orthorhombic NbNi₃ (No. 59), ε_biax = -0.8% in the (010) plane; r2SCAN+SOC; mean atomic volume: 11.9 A^3/atom [experimental value: unstrained NbNi3 (Pmmn): volume = 12.32 Å³/atom (diffraction)]
trigonal AlSiCN (No. 156), under biaxial strain of +3% in the (11-20) plane, other dimensions fixed; PBEsol+D3(BJ); strain energy: 28.75 meV per atom; mean in-plane stress σ∥ (positive = tensile): 13.99 GPa
Nb4Pt (Fmmm); r²SCAN; unit-cell parameter a: 3.491 Å; lattice parameter b: 4.375 Å; unit-cell parameter c: 22.76 Å; density ρ: 10.83 g/cm3; mean NN distance: 2.774 Å; average nearest-neighbor distance around Nb (CN = 14): 3.036 Å
rhombohedral AgRhSe₂ (No. 166); GGA-PBEsol; elastic Debye temperature θD: 144.9 K